HSE06 gives AgKO₂ (No. 63) a calculated E_gap of 2.7 eV.

r²SCAN+U gives KMnO₈Sn₃ (No. 8) a crystallographic density Dx of 5.61 g/cm³ and a decomposition energy (negative if stable) of 26 meV atom⁻¹.

r2SCAN predicts that LiCaPb (P-6m2) has a V/N of 26 Å³/atom. Experimentally, LiCaPb (P-6m2) has a volume of 25.73 Å³/atom (293 K, diffraction).

PBEsol+DMFT at 600 K with a fixed double counting, paramagnetic predicts that CoNiSe₂ (No. 164) (double counting: fixed, kelvin: 600) has a charge gap of the paramagnetic DMFT solution of 0.0 eV, a DMFT mass enhancement 1/Z of 2.0, a γ per formula unit (DMFT) of 18.4 mJ/(mol K²), a largest long-time local moment (z component, paramagnetic DMFT) of 0.7 Bohr magnetons and a maximum DMFT instantaneous local moment √⟨m_z²⟩ of 1.60 Bohr magnetons.

r2SCAN gives PaN2 (C2/m) a calculated direct band gap of 0.58 eV.

r²SCAN+U gives CrLiO₃ (No. 62) a largest atom-resolved magnetic moment of 1.29 Bohr magnetons, a magnetic polarization J of 0.27 T, a magnitude of the spin polarisation of the Fermi-level density of states of 100 % and an energy advantage of parallel spin alignment over the best alternative arrangement of 24 meV per magnetic atom.

r²SCAN+rVV10 gives GeTe₃Tl₄ (No. 9) a formation energy from the elements of -0.3 eV atom⁻¹.

r2SCAN gives Cr₂N₄W (No. 227) a net magnetization of 0.0 μ_B/atom.

r2SCAN predicts that LaO₂ (No. 12) has a V/N of 16 Å³/atom.

r2SCAN gives Al₂LaZn₂ (No. 139) a bulk modulus of 81 GPa.

r²SCAN+rVV10 predicts that CsNSe₂V₂ (No. 123) has a formation energy from the elements of -1.2 eV atom⁻¹.

r²SCAN+U predicts that CoO₆SbZn₂ (No. 146) has a V/N of 10 Å³/atom.